formula  space group  case  lab value  functional  remark  result
tetragonal manganese selenide (MnSe)  I-4m2  -  MnSe (P63mc): volume 24.70 Å³/atom (diffraction)  DFT-PBEsol  -  volume per atom 23.0 Å³ per atom
orthorhombic Ga2AlPSb2  Imm2  -  -  PET-OMat-S (machine-learned potential)  -  frequency of the lowest Γ-point optical mode (negative values denote imaginary frequencies) 53.93 cm-1
rhombohedral Sc2CS  R3m  -  -  DFT-PBEsol  without LO-TO splitting  highest optical phonon frequency at Γ 657 cm-1
rhombohedral TaNb4C5  R-3m  -  -  PET-OMAD-S (machine-learned potential)  -  frequency of the lowest Γ-point optical mode (negative values denote imaginary frequencies) 83.08 cm-1
hexagonal CaAgAs  P-62m  -  a = 7.204, c = 4.27 Å (hexagonal P-62m, powder XRD)  DFT-PBE  -  cell parameter a 7.256 Å; unit-cell parameter c 4.308 Å; ρ 5.653 g/cm3; mean nearest-neighbour distance 2.848 Å; shortest Ag–X distance (X in the first shell) 2.767 Å; longest Ag bond length in the first coordination shell 3.386 Å
tetragonal LiLaMo2O8  I-4  -  -  DFT-PBEsol  -  volume per atom 13.1 Å³ per atom
tetragonal hafnium oxide (HfO2)  P42/nmc  +1.5% biaxial strain in the (001) plane, other dimensions held  unstrained HfO2 (phase not stated): band gap 5.8 eV (approximate)  GW (G0W0@LDA)  -  calculated electronic band gap 6.31 eV
orthorhombic silicon disulfide  Ibam  at 4 GPa  -  revPBE+D3(BJ)  -  CBM effective mass 0.62 m_0